Calculated properties

| Formula | Symmetry | Case | Method | Remark | Result | measured |
|---|---|---|---|---|---|---|
| Ni₃Ti₂Zn | P6₃/mmc, #194 | - | DFT-r2SCAN | - | volume 12.8 Å³/atom | - |
| Mg₃₂Si₁₅Sn | Im-3m, #229 | - | r2SCANh | - | density 2.13 g/cm³; energy above competing phases 4 meV/atom | - |
| AgO₄ScSr₂ | P4/mmm, #123 | - | DFT-r2SCAN | - | formation energy -2.69 eV/atom | - |
| AlLi₆ | R-3m, #166 | - | DFT-r2SCAN | - | computed band gap 0.00 eV | - |
| sodium trititanate | P2₁/m, #11 | - | r2SCAN+rVV10 | - | volume 11.9 Å³/atom | volume 12.16 Å³/atom (diffraction) |
| orthoferrite TbFeO₃ | - | - | r2SCAN+U+rVV10, without spin-orbit coupling, at 300 K | - | density-of-states mass of the electrons 3.12 mₑ; density-of-states mass of the holes 2.89 mₑ | - |
| AlB2-type CrB2 | P6/mmm | - | DFT-PBEsol | - | density 5.45 g/cm³; energy above competing phases 80 meV/atom; states at Fermi level 0.51 per eV per atom | density 5.16 g/cm³ (AlB2 type, X-ray) |
| stannite CuZn2InS4 | I-42m | - | r2SCAN+rVV10 | - | formation energy -0.80 eV/atom | - |
| Ga₂Hf | I4₁/amd, #141 | (116) slab | DFT-r2SCAN | - | adsorption energy of H by r2SCAN -0.57 eV; adsorption energy of N by r2SCAN -1.59 eV; adsorption energy of H less that of N by r2SCAN 1.02 eV | - |
| Ca₅Sb₃ | P6₃/mcm, #193 | - | r2SCAN+rVV10 | - | volume 30.5 Å³/atom | volume 31.02 Å³/atom (diffraction) |
| N₄ScZr₃ | Pm-3m, #221 | - | DFT-r2SCAN | - | formation energy -2.02 eV/atom | - |
| Co₂Ga₃Ti₃ | P-4m2, #115 | - | DFT-r2SCAN | - | largest atomic moment 1.03 μB; magnetisation 0.11 T; size of the spin polarisation at Fermi level 53 % | - |
| Al₈As₈Ga₈NP₇ | P1, #1 | - | r2SCANh | - | formation energy -0.56 eV/atom | - |
| LaNiO₆RuSr | Pc, #7 | - | DFT-r2SCAN | - | largest atomic moment 1.62 μB; magnetisation 0.00 T; lead of parallel spins over the best other order -22 meV per magnetic atom | - |
| inverse Heusler CoFe₂Si | F-43m, #216 | - | DFT-PBEsol | - | volume 10.6 Å³/atom | - |
| WC-type ZrSe | P-6m2 | (10-11) surface | DFT-r2SCAN | - | surface energy 1.41 J/m2 | - |
| CdCu₂S₃SnTe | Cm, #8 | - | DFT-r2SCAN | - | computed band gap 0.16 eV | - |
| Bi24V2O41 | P222 | Pb on Bi's site | the study of a defect (r2SCAN, against HSE06's band edges) | - | defect's formation energy in mid-gap, under the growth that favours it 0.10 eV | - |
| ZrTa3C4 | I4/mmm | dilute Ge solute | DFT-r2SCAN | - | heat of solution of Ge on C's site 3.56 eV; heat of solution of Ge on C's site at saturation 3.57 eV; change of volume by one atom of Ge on C's site 13.0 Å³ | - |
| orthorhombic ytterbium manganite | - | - | r2SCAN+U | the magnetic order is undecided | magnetic moment 0.60 μB/atom | - |
| K₂O₃Pb₂ | I2₁3, #199 | (411) slab | r2SCAN+rVV10 | perhaps lowered by a distortion | surface energy 0.58 J/m2 | - |
| MoOsBe | Pnma | - | DFT-r2SCAN | - | bulk modulus 283 GPa | - |
| Fe₃Ir₅ | Cmmm, #65 | (221) slab | PET-MAD, on structures that it relaxed and DFT didn't | on (221), next to Fe and Ir | energy of H2's fragments side by side by a learned potential, which relaxed the structures -1.29 eV | - |
| HfK₄Se₄ | P4₂/nmc, #137 | - | r2SCAN+rVV10 | - | volume 34.0 Å³/atom | - |